PET-OMat-S (machine-learned potential) gives IrPd3Ge2Si2 (space group P4mm) a formation energy of -0.44 eV per atom.
Experimentally, Sr2Mn3Sb2O2 (I4/mmm) has an ordered moment of 4.2 μB (for Mn, neutron powder diffraction). PBEsol predicts that Sr2Mn3Sb2O2 (space group I4/mmm) (ferromagnetic order) has a density of electronic states g(E) within roughly 0.4 eV on either side of the Fermi level of 0.483 states/eV per atom, a spin polarisation of the electronic states near the Fermi level of -6.66 % and a largest on-site spin moment of 3.761 Bohr magnetons.
PET-MAD-S 1.6 (machine-learned potential) gives Ba6CaAu (space group I4/mmm) a shear modulus (VRH average) of 3.58 GPa, an aggregate Young's modulus Y (VRH) of 9.61 GPa, an elastic stiffness constant C11 of 12.43 GPa, an elastic stiffness constant C12 of 10.10 GPa, an elastic stiffness constant C13 of 7.53 GPa and an elastic stiffness constant C33 of 16.37 GPa.
OFR2 gives Y2Ni3 (space group Cmce) (at the lattice parameters of Sc2Ni3) a density of electronic states g(E) within roughly 0.2 eV on either side of the Fermi level of 0.567 states/eV per atom.
GW (G₀W₀@HSE06) predicts that InMnVF6 (space group P312) (under uniaxial strain of -3.6% in the [11-20] direction) has a theoretical VBM–CBM gap of 5.79 eV.
Measurements on MnB4 (C2/m) find a volume of 7.33 Å³/atom (diffraction). PBEsol gives MnB4 (space group Immm) (↑↑↓) an average volume per atom of 7.2 Å3/atom.
GFN1-xTB (tight binding) gives SiGe9 (space group I-4m2) an average volume per atom of 24.1 Å3/atom.
Experimentally, RbInMo2O8 (P-3m1) has a volume of 18.62 Å³/atom (diffraction). HSE06 gives RbInMo2O8 (space group P-3m1) an average volume per atom of 19.3 Å3/atom.
Experiment gives unstrained HgO (Pnma) a volume of 16.07 Å³/atom (diffraction). PET-OMat-S+D3(BJ) (machine-learned potential) gives montroydite (HgO) (space group Pnma) (+1.5% uniaxial strain along [100]) an average volume per atom of 17.0 Å3/atom.
r²SCAN+D3(BJ) gives Ge3Si3C4 (space group Imm2) (applied [010]–[100] shear of +0.75%) a R(589 nm) of 18.39 %, a refractive index n (λ = 589 nm) of 2.438, a k at 589 nm of 0.361, a refractive index n (λ = 193 nm) of 2.909 and a k at 193 nm of 2.641.
PBEsol predicts that Pt3S3TeSe2 (space group Cm) (biaxially strained by +0.8% in the (001) plane) has a first-shell S bond distance (max.) of 2.449 angstrom and a lattice strain perpendicular to the (001) planes of -0.076 %.
SevenNet-0 (machine-learned potential) predicts that Ba4Ir2AuZn (space group P-6m2) (remark: without LO-TO splitting) has a maximum zone-center phonon frequency (no LO-TO splitting) of 149 cm^-1.
PBEsol gives Pb3Sn2HgSe6 (space group C2/m) (remark: without LO-TO splitting) a maximum zone-center phonon frequency (no LO-TO splitting) of 145 cm^-1.
HSE06+D3(BJ) gives Sn3SSe3Te2 (space group P3m1) a theoretical VBM–CBM gap of 0.00 eV.
AM05 gives E-phase TiNiSi (applied [010]–[001] shear of +2.4%) a density of electronic states g(E) within roughly 0.4 eV on either side of the Fermi level of 0.541 states/eV per atom.
MACE-MPA-0 (machine-learned potential) predicts that Ga3AlPBi3 (space group Pmm2) has a shear modulus (VRH average) of 16.94 GPa, an aggregate Young's modulus Y (VRH) of 45.36 GPa, a ν (Hill average) of 0.339, a polycrystalline longitudinal sound velocity of 3.319 km/s, a S-wave velocity of the polycrystalline material of 1.637 km/s and a ΘD (elastic) of 177.4 K.
HSE06 predicts that Mg4Be3S6Se (space group R3m) has a volumetric mass density of 2.429 g cm⁻³, a mean distance to the closest neighbouring atom of 2.257 angstrom, a lattice parameter a of 3.760 angstrom, a c of 66.27 angstrom and a mean Be-site bond distance (CN = 4) of 2.225 angstrom.
HSE06 predicts that Ni7Cu2 (space group P-31m) (remark: doubtful: the cell isn't fully relaxed) has a net magnetic moment μ of 0.68 μB/atom.
r²SCAN+rVV10 predicts that HRhS2 (space group Pmn21) has an average volume per atom of 15.7 Å3/atom.
MACE-MPA-0 (machine-learned potential) predicts that Li3NbO8 (space group I-42m) has an elastic stiffness constant C44 of 17.56 GPa, a ν (Hill average) of 0.301, a polycrystalline longitudinal sound velocity of 5.668 km/s, a S-wave velocity of the polycrystalline material of 3.026 km/s and a ΘD (elastic) of 446.0 K.
r2SCAN gives In2GaP2As (space group Cm) a compression modulus of 69 GPa.
r2SCAN gives Ag2MgC2O6 (space group R-3) an electron band mass of 0.59 m₀.
TASK predicts that AuHg2GaSe3S (space group Cm) has an electron band mass of 0.09 m₀.
DD-RSH-CAM gives Ca2HgO2Br2 (space group C2/m) a theoretical minimum direct band gap of 5.573 eV.